DFT results

With DFT-r2SCAN, we obtain for In9 La11 Rh4 (space group No. 65) a density of 7.39 g/cm³, an energy above competing phases of -27 meV/atom, a cohesive energy of 4.36 eV/atom and a states at Fermi level of 0.70 per eV per atom. With DFT-r2SCAN, we obtain for Al6 Ni9 Si10 (space group No. 160) a shear modulus of 89 GPa and a Young's modulus of 227 GPa. With r2SCAN+U, we obtain for RhVO4 (space group Cmcm) an energy of formation of -1.78 eV per atom. With DFT-r2SCAN, we obtain for MgRuAl2 (space group P4/mmm) a shear modulus of 73.8 GPa and a Young's modulus of 181 GPa. With r2SCAN+rVV10, we obtain for B2SO6 (space group Cc) a calculated band gap of 7.20 eV. Calculations on Pd1 Ra1 Si1 (space group No. 62) with DFT-r2SCAN yield a density of 6.97 g/cm³, an energy above competing phases of 63 meV/atom, a cohesive energy of 4.04 eV/atom and a states at Fermi level of 0.44 per eV per atom. Calculations on a Ni8 Ru1(301) slab (space group No. 139) with DFT-r2SCAN yield a work function of 4.95 eV. Calculations on Ni3 Si1 (space group No. 82) with DFT-r2SCAN yield a volume of 10.9 Å³ per atom. With DFT-r2SCAN, we obtain for F2 Mg7 O6 (space group No. 164) a density of 3.42 g/cm³, an energy above competing phases of 29 meV/atom and a cohesive energy of 5.17 eV/atom. Calculations on Al1 Au4 Be2 Ir2 (space group No. 139) with DFT-r2SCAN yield a shear modulus of 57 GPa and a Young's modulus of 155 GPa. Calculations on a Be2 Mo1(100) slab (space group No. 227) with DFT-PBEsol yield a surface energy of 3.54 J/m². Calculations on Au3 Ba8 Pd2 (space group No. 12) with r2SCAN+rVV10 yield an energy of formation of -0.52 eV per atom. Calculations on Ca1 O9 Si4 (space group No. 4) with DFT-r2SCAN yield a bulk modulus of 47 GPa. Calculations on Hf7 N10 Sc2 (space group No. 12) with DFT-r2SCAN yield a volume of 12.1 Å³ per atom. Calculations on Ba2 H2 Lu1 O4 Sc1 (space group No. 152) with PBEsol ΔSCF, scaled to measurement yield an estimated energy of Ce³⁺'s lowest 4f-5d absorption of 2.04 eV. With DFT-r2SCAN, we obtain for Rb1 Se2 Y1 (space group No. 194) (spin-paired calculation) a volume of 30.7 Å³ per atom.